Calculated properties

BEEF-vdW gives In$_{2}$SiO [I$\bar{4}$2d, tetragonal] a formation energy per atom of -0.38 eV per atom.

PET-OMat-S (machine-learned potential) gives HoKSe2 [R-3m] a K$_{0}$ of 36 GPa.

CHGNet 0.3.0 (machine-learned potential) predicts that Ag2Cu2AlInGa2Se4Te4 [C2] (+2% biaxial strain in the (100) plane) has an E(ε) − E(0) of 1.668 meV/atom and an average in-plane stress (σ$_{xx}$ + σ$_{yy}$)/2 (tensile > 0) of 0.475 GPa.

PBEsol predicts that Zn4Sn3SiP8 [C2] (+2.4% biaxial strain in the (001) plane, other dimensions held) has a directional harmonic mean hole mass ⟨1/m$_{h}$*⟩⁻¹ of 0.159 m₀, an E(ε) − E(0) of 13.22 meV/atom and an average in-plane stress (σ$_{xx}$ + σ$_{yy}$)/2 (tensile > 0) of 4.025 GPa.

SevenNet-0 (machine-learned potential) predicts that AcFeO$_{6}$Br [P312, trigonal] has a G$_{H}$ of 43.20 GPa, a Hill Young's modulus E$_{H}$ of 113.2 GPa, a second-order elastic constant C$_{11}$ of 185.0 GPa, a second-order elastic constant C$_{12}$ of 87.66 GPa, a second-order elastic constant C$_{13}$ of 57.73 GPa and a second-order elastic constant C$_{33}$ of 135.5 GPa.

PBEsol predicts that Zn$_{4}$ScGaO$_{7}$ [P6$_{3}$/mmc, hexagonal] has a G$_{H}$ of 53.75 GPa, a Hill Young's modulus E$_{H}$ of 145.2 GPa, a second-order elastic constant C$_{11}$ of 241.3 GPa, a second-order elastic constant C$_{12}$ of 134.2 GPa and a second-order elastic constant C$_{13}$ of 111.1 GPa.

LDA gives Mo$_{4}$Ru$_{3}$Al [Pmmm, orthorhombic] a computed energy band gap of 0.00 eV.

LDA gives Cs$_{2}$NbVS$_{4}$ [P$\bar{6}$m2, hexagonal] a G$_{H}$ of 51.36 GPa, a Hill Young's modulus E$_{H}$ of 127.7 GPa, a second-order elastic constant C$_{11}$ of 144.6 GPa, a second-order elastic constant C$_{12}$ of 54.95 GPa, a second-order elastic constant C$_{13}$ of 38.88 GPa and a second-order elastic constant C$_{33}$ of 193.3 GPa.

HSE06 gives FrAgCu2S2 [C2/c] (C2/c order) (remark: doubtful: it includes the strain energy of another functional's geometry) a ΔE relative to the C2/m ordered structure (67% unlike pairs) of 0.139 meV/atom.

WC predicts that Pd2CdIn5 [Amm2] (at 1 GPa) has a computed energy band gap of 0.00 eV.

PET-OMat-S (machine-learned potential) gives FeAu$_{5}$ [C2/m, monoclinic] (remark: without LO-TO splitting) a highest-frequency Γ mode without LO–TO splitting of 181 cm⁻¹.

PET-OMAD-S+D3(BJ) (machine-learned potential) gives C$_{2}$H$_{18}$CdN$_{2}$O$_{12}$S$_{2}$ [P$\bar{1}$, triclinic] (pressure: 1 GPa) a cell volume per atom of 8.5 Å^3/atom. In experiments on C2H18CdN2O12S2 (P-1) at ambient pressure, the volume is 9.09 Å³/atom (293 K, diffraction).

r2SCAN predicts that Cu$_{2}$CdSiS$_{4}$ [Pmn2$_{1}$, orthorhombic] (biaxially strained by -0.75% in the (010) plane) has a cell volume per atom of 19.0 Å^3/atom. Experiment gives unstrained Cu2CdSiS4 (Pmn21) a volume of 19.24 Å³/atom (diffraction).

rVV10 gives C$_{4}$H$_{8}$N$_{2}$O$_{2}$Se [P$\bar{1}$, triclinic] (+3% [010] uniaxial strain) (remark: doubtful: two programs disagree under rVV10) a directional harmonic mean hole mass ⟨1/m$_{h}$*⟩⁻¹ of 2.739 m₀.

LAK gives LiAlSiGeO$_{6}$ [P2, monoclinic] a directional harmonic mean hole mass ⟨1/m$_{h}$*⟩⁻¹ of 2.466 m₀.

TM predicts that MgTiPd$_{2}$ [Cmmm, orthorhombic] has a DOS within ~0.2 eV of E$_{F}$ of 0.741 states/eV per atom.